Compound & Symmetry & System & Method & Remark & Result & experimental value \\
\hline
FeHgSn$_{2}$ & Aea2 & - & r²SCAN & - & formation energy 0.2 eV per atom & - \\
Mg$_{2}$Sc$_{2}$O$_{5}$ & P2/m & - & r²SCAN & - & volume 11 Å³ per atom & - \\
InOF & Pmmn & - & r2SCAN+rVV10 & - & volume 13 Å³ per atom & InOF (Fddd): volume 12.48 Å³/atom (diffraction) \\
TiPtCu$_{2}$ & P2$_{1}$/m & - & r²SCAN & - & formation energy -0.5 eV per atom & - \\
Mn$_{2}$IrH$_{6}$ & R-3m & - & r²SCAN & - & formation energy -0.1 eV per atom & - \\
CoAsO4 & I41md & reaction: cathode_Li & the RPA on a reaction (on r2SCAN's orbitals, with some energies from r2SCAN+U) & from its rivals & mean voltage with Li down to 1.5 V by the RPA 3.13 V & - \\
MgHfAl & Imma & - & r²SCAN & - & calculated band gap 0.0 eV & - \\
Zn$_{3}$InGaN$_{4}$ & C2 & - & r²SCAN & - & formation energy -0.1 eV per atom & - \\
Ti3Nb2Fe7 & P-3m1 & - & r²SCAN & - & volume 14 Å³ per atom & - \\
PrMn$_{2}$Si$_{2}$ & I4/mmm & - & r²SCAN & 4f moments left out & magnetic moment 0.0 μB per atom & - \\
orthorhombic ZnSiN$_{2}$(110) surface & - & - & r²SCAN & may be polar & surface energy 2.3 J/m² & - \\
Y$_{2}$Mn$_{3}$P$_{4}$ & P6$_{3}$/mmc & - & r2SCAN+rVV10 & - & largest atomic moment 3.64 μB; magnetisation 0.47 T; size of the spin polarisation at Fermi level 1 % & - \\
CoPd$_{2}$Se$_{2}$ & Ibam & - & PBEsol & - & density 9.32 g/cm³; energy above competing phases -41 meV/atom; states at Fermi level 0.60 per eV per atom & - \\
Ti4GaB6 & Pmmm & - & r²SCAN & the magnetic order is undecided & magnetic moment 0.0 μB per atom & - \\
BiTa$_{2}$S$_{7}$ & P2$_{1}$/m & - & PET-MAD, harmonic, on a structure that the potential relaxed and DFT didn't & - & lowest optical phonon at Γ (negative if imaginary) by a learned potential 25 cm⁻¹; highest phonon at Γ without the LO shift by a learned potential 557 cm⁻¹; lowest phonon among the waves that double the cell (negative if imaginary) by a learned potential 14 cm⁻¹; most imaginary phonon (negative, or 0 if there is none) by a learned potential 0 cm⁻¹; top of the phonon spectrum by a learned potential 558 cm⁻¹; mean phonon frequency by a learned potential 209 cm⁻¹ & - \\
NiAl2 & P-62m & - & r²SCAN & - & centre of the filled Ni d states -2.67 eV & - \\
Cs$_{2}$Pt & P-3m1 & - & r²SCAN & - & calculated least direct gap 1.48 eV & - \\
Ba$_{3}$SrCa$_{4}$Re$_{8}$O$_{24}$ & Pm & - & HSE06 & - & formation energy -2.0 eV per atom & - \\
GdHBr & R3m & - & r2SCAN+rVV10 & - & volume 20 Å³ per atom & - \\
Na$_{3}$Sr$_{5}$Nb$_{4}$V$_{4}$O$_{24}$(001) surface & C2 & - & r²SCAN & - & surface energy 1.1 J/m² & - \\
Sc$_{2}$Zr$_{4}$Be$_{6}$Si$_{3}$B$_{3}$ & P-62m & - & r²SCAN & - & magnetic moment 0.0 μB per atom & - \\
Li$_{3}$In$_{2}$Se$_{4}$F & P2$_{1}$ & - & r²SCAN & - & density 4.19 g/cm³; energy above competing phases 38 meV/atom; cohesive energy 3.49 eV/atom & - \\
In$_{2}$VAsSe$_{6}$ & P2$_{1}$/m & - & r2SCAN+rVV10 & - & density 5.54 g/cm³; energy above competing phases 31 meV/atom; cohesive energy 3.54 eV/atom; states at Fermi level 0.17 per eV per atom & - \\
LaFe$_{4}$Si$_{2}$ & P4$_{2}$/mnm & - & r²SCAN & - & density 6.44 g/cm³; energy above competing phases 132 meV/atom; cohesive energy 4.82 eV/atom; states at Fermi level 0.48 per eV per atom & - \\